DFT results

cobalt blue (CoAl2O4), in the CoNi2O4 lattice | DFT-HSE06 | calculated band gap 4.84 eV [measured: CoAl2O4 (Fd-3m): band gap = 3.9 eV (powder, nanostructure, diffuse reflectance)]
HfZrSi2O8 [Amm2], at 3 GPa | GLLB-SC | calculated minimum direct band gap 5.811 eV
Pt2SSe3 [Cm], +0.8% biaxial strain parallel to (100) | TPSS | D(E) averaged from about 0.2 eV below to about 0.2 eV above EF 0.186 states/eV per atom
MgZnSe2 [R3m] | DFT (LDA) (remark: without LO-TO splitting) | highest optical phonon frequency at Γ 310 1/cm
Sr2MgWO6 (strontium magnesium tungstate) [I4/m], +2% biaxial strain parallel to (001) | HSE06@PBE | calculated minimum direct band gap 4.768 eV [measured: unstrained Sr2MgWO6 (I4/m): optical gap = 3.6 eV (onset of absorption, approximate)]
PbIn [I-4m2] | DFT-PBE | Fermi velocity averaged over the Fermi surface 9.925 10⁵ m/s
NbTaLi2O6 [R-3] | DFT-PBE | min. optical phonon freq. at Γ (imag. as negative) -124.1 1/cm
L10 iron palladium [P4/mmm] | DFT-PBE (remark: without LO-TO splitting) | highest optical phonon frequency at Γ 234 1/cm
Ni5CuSn6 [P-3m1] | PET-OMat-S (machine-learned potential) | elastic constant C44 61.39 GPa | Poisson's ratio from the Hill-averaged bulk and shear moduli 0.340 | longitudinal wave speed cL in a polycrystal 4.334 km s⁻¹ | isotropic aggregate VS 2.136 km s⁻¹ | θD^el 273.9 K
half-Heusler TaFeSb [F-43m], +1% biaxial strain in the (001) plane | DFT-PBEsol | low-frequency dielectric constant 36.4
Sr2AlTaO6 [C2/m], +3% uniaxial strain along [010], other dimensions held | HSEsol | calculated band gap 4.96 eV
Co2ZnSe4 [Fd-3m] | MACE-MPA-0 (machine-learned potential) | arithmetic mean of the Voigt and Reuss shear moduli 38.23 GPa | Hill-averaged Young's modulus 100.1 GPa | elastic constant C11 128.8 GPa | elastic constant C12 66.33 GPa | elastic constant C44 43.77 GPa | Poisson's ratio from the Hill-averaged bulk and shear moduli 0.309
calcite-type iron borate, -0.8% [0001] uniaxial strain | MACE-MPA-0 (machine-learned potential) (remark: not the ground state) | cell volume per atom 9.3 Å3/atom [measured: unstrained FeBO3 (R-3c): volume = 8.95 Å³/atom (diffraction)]
LiNa4Br5 [I4/mmm], -0.5% [001] uniaxial strain | RPBE+D3 | calculated minimum direct band gap 4.353 eV
β-iron telluride | r2SCAN+rVV10 (remark: doubtful) | min. optical phonon freq. at Γ (imag. as negative) 90.02 1/cm
CdCaAsI [Pmm2] | DFT-PBEsol (remark: doubtful) | hole effective mass (harmonic mean over directions) 1.830 m_e
Ti2PbSiO6 [P4mm] | DFT-r2SCAN | volumetric mass density 5.236 g/cm^3 | average nearest-neighbor distance ⟨dNN⟩ 1.909 Å | lattice parameter along the a axis 5.253 Å
Ru4SiGe3 [R3] | PET-OMat-S (machine-learned potential) | min. optical phonon freq. at Γ (imag. as negative) 114.2 1/cm
HfTa2N3 [P-3m1] | PET-MAD-S 1.6 (machine-learned potential) | cell volume per atom 11.0 Å3/atom
GaB4As5 [R3m] | PET-OMat-S (machine-learned potential) (remark: doubtful: it includes the strain energy of another functional's geometry) | formation energy per atom 0.06 eV per atom
ZrRu2Nb2N5 [Imm2] | MACE-MPA-0 (machine-learned potential) | cell volume per atom 10.9 Å3/atom
Ni12Pr2As7 [P-6] | DFT-PBE | cell volume per atom 14.2 Å3/atom
ZrCoBi [F-43m] | DFT (LDA) | cell volume per atom 18.8 Å3/atom
Al2AsSb [R3m] | GW (G0W0@PBE) | calculated band gap 1.39 eV